ilmenite-type ZnTiO3 [R-3] by PBE0 -> average volume per atom 10.3 Å3/atom
Ba10Ag9Te15 [Cm] by r2SCAN -> average volume per atom 35.8 Å3/atom
cadmium gold oxide Cd2Au2O7 [#227] by r2SCAN -> average volume per atom 12.2 Å3/atom
hafnium nickel antimonide Hf2NiSb2 [#122] by r2SCAN+rVV10 -> average volume per atom 20.8 Å3/atom
intermetallic MgAl3 [#221] by r2SCAN -> average volume per atom 17.3 Å3/atom
barium gallium oxide Ba32Ga12O [#1] by r2SCAN -> average volume per atom 42.9 Å3/atom
lanthanum copper antimonide La3Cu3Sb4 [#220] by r2SCAN -> average volume per atom 24.2 Å3/atom
Ga3S6Sb [#146] by r2SCAN+rVV10 -> average volume per atom 24.4 Å3/atom
nickel(II) stannate [#33] by HSE06 -> average volume per atom 10.6 Å3/atom
yttrium silver telluride YAgTe2 [#113] by r2SCANh -> average volume per atom 29.9 Å3/atom
intermetallic Mn2Al3 [#213] by r2SCAN -> average volume per atom 14.0 Å3/atom
Ba2Ge2OS6Zn [#113] by r2SCAN -> average volume per atom 25.1 Å3/atom; vs experimental value: volume 24.96 Å³/atom (diffraction)
KNaLa2O4 [Pmma] by r2SCAN -> average volume per atom 17.7 Å3/atom
zinc carbodiimide [#119] by HSE06 -> average volume per atom 13.3 Å3/atom; vs experimental value: ZnCN2 (I-42d): volume 13.16 Å³/atom (293 K, diffraction)
CsIrPtSiAs [C2221] by r2SCAN -> average volume per atom 24.2 Å3/atom
intermetallic Y7CdGa16 [#38] by r2SCAN -> average volume per atom 20.9 Å3/atom
thorium cobalt silicide ThCo2Si [#63] by vdW-DF-cx -> average volume per atom 15.9 Å3/atom
Ba3BeO32P8V4 [#1] by r2SCAN+U -> average volume per atom 13.4 Å3/atom
Zr8Ge8Sb3AsTe4 [Pm] by r2SCAN -> average volume per atom 21.2 Å3/atom
KCu2PSe4 [P213] by r2SCAN+rVV10 -> average volume per atom 23.9 Å3/atom
C3N3Y2Zr4 [#11] by r2SCAN -> average volume per atom 13.4 Å3/atom
BSb [P63mc] by r2SCAN -> average volume per atom 18.0 Å3/atom
Al6Cu3Li3S13SeZn2 [#3] by HSE06 -> average volume per atom 19.4 Å3/atom
GeNa2O6Te [#146] by r2SCAN -> average volume per atom 12.0 Å3/atom; vs experimental value: GeNa2O6Te (P-31c): volume 11.96 Å³/atom (diffraction)